Crystal & Symmetry & Case & Functional & Result & measured \\
\hline
ThIr3 & Pm-3m, No. 221 & - & r2SCAN & energy of formation -0.61 eV/atom & - \\
Lu12Sb3PO28 & C2/m, No. 12 & - & r2SCANh & net moment 0.00 μB/atom & - \\
Ta3W2 & I4/mmm & - & r2SCAN & bulk modulus 241 GPa & Ta0.6W0.4 (alloy, Im-3m): bulk modulus = 237.9 GPa (298 K, ultrasonic pulse superposition) \\
Ba2CuSn3 & Fmmm & - & r2SCAN & density 5.86 g/cm³; energy above competing phases 4 meV/atom; cohesive energy 3.58 eV/atom; states at Fermi level 0.20 per eV per atom & - \\
Zn2GeO4 & Pnma, No. 62 & - & a fit to the RPA's screening (on r2SCAN's bands) & inverse range of the screening 1.37 Å⁻¹ & - \\
ZrTi2O6 & C2/m, No. 12 & - & HSE06 & energy of formation -3.29 eV/atom & - \\
BaCu2Sb2 & I4/mmm, No. 139 & - & r2SCAN & density 7.10 g/cm³; energy above competing phases 9 meV/atom; cohesive energy 3.52 eV/atom; states at Fermi level 0.23 per eV per atom & - \\
Y4SiN3 & P63/mmc & (10-12) surface & r2SCAN & surface energy 1.58 J/m2 & - \\
TiV2Mo & Immm, No. 71 & - & r2SCAN+rVV10 & shear modulus 66 GPa; Young's modulus 174 GPa & - \\
TbGaI & P-3m1, No. 164 & - & r2SCAN+D4 & density 6.79 g/cm³; energy above competing phases -65 meV/atom; states at Fermi level 0.20 per eV per atom & - \\
Ga3AlO6 & R-3, No. 148 & - & DD-RSH-CAM with spin-orbit coupling & theoretical excess of the least direct gap over the band gap by DD-RSH-CAM 0.12 eV & - \\
SrMoO3 & C2/m & - & r2SCAN+U & largest atomic moment 1.02 μB; magnetisation 0.00 T; lead of parallel spins over the best other order -104 meV per magnetic atom & - \\